Simulation summary

SrMnCl4 (P2/m), spins parallel by hybrid DFT (HSE06) => net magnetic moment μ 0.8 Bohr magnetons per atom
CuCdZn2O4 (P3m1) by DFT-PBEsol => net magnetic moment μ 0.0 Bohr magnetons per atom
S (C2/c), +1.5% biaxial strain in the (100) plane, other dimensions held by TPSSh => computed band-gap energy 3.0 eV [expt.: unstrained S (Fddd): band gap = 2.6 eV (300 K)]
niobium tungsten selenide (Nb4WSe10) (R3m, No. 160) by r2SCAN+rVV10 => near-Fermi-level density of states (DOS, window half-width ≈ 0.4 eV) 0.579 states/eV per atom
copper tin zinc oxide (CuSn2Zn3O6) (P4mm, No. 99) by rev-vdW-DF2 => near-Fermi-level density of states (DOS, window half-width ≈ 0.4 eV) 0.115 states/eV per atom, spin polarization near EF -6.82 %, largest on-site spin moment 0.123 Bohr magnetons
Cr-Pt compound Cr3Pt4 (I4/mmm, No. 139) by PET-OMat-S (machine-learned potential) => E_form -0.1 eV atom⁻¹
W-Pd-Au compound WPd2Au (R-3m, No. 166) by OFR2 => volume 15 Å3/atom
rubidium lithium bismuth chloride (RbLi2BiCl6) (R-3, No. 148) by DFT (r2SCAN) => bulk modulus 16 GPa
Ga2Te3 (gallium sesquitelluride) (I4_1md, No. 109) by DFT (r2SCAN) => computed band-gap energy 1.3 eV [expt.: Ga2Te3 (defect zincblende, F-43m): band gap = 1.35 eV]
Li2GeBr4 (I4/mmm, No. 139) by MS0 => computed band-gap energy 1.4 eV
Ti-Fe-Ni-Ga compound TiFeNiGa (F-43m, No. 216) by DFT-PBEsol (remark: not the ground state) => frequency of the lowest Γ-point optical mode (negative values denote imaginary frequencies) 212.5 cm-1
rock-salt YN (Fm-3m), +1% uniaxial strain along [001] by DFT (LDA) => volume 14 Å3/atom [expt.: unstrained YN (Fm-3m): volume = 14.50 Å³/atom (diffraction)]
Rh-Ni-Fe compound Rh4NiFe5 (P3m1, No. 156) by DFT (r2SCAN) => E_form 0.0 eV atom⁻¹
Fe-Co-Pt compound Fe2CoPt (I4/mmm, No. 139) by EAM (force field) => bulk modulus 176 GPa
ZrS (P4/nmm), -1% uniaxial strain along [100] by DFT-PBEsol => volume 17 Å3/atom [expt.: unstrained ZrS (P4/nmm): volume = 19.88 Å³/atom (diffraction)]
Ag4Sn (C2/m) by hybrid DFT (HSE06) (remark: doubtful) => near-Fermi-level density of states (DOS, window half-width ≈ 0.2 eV) 0.215 states/eV per atom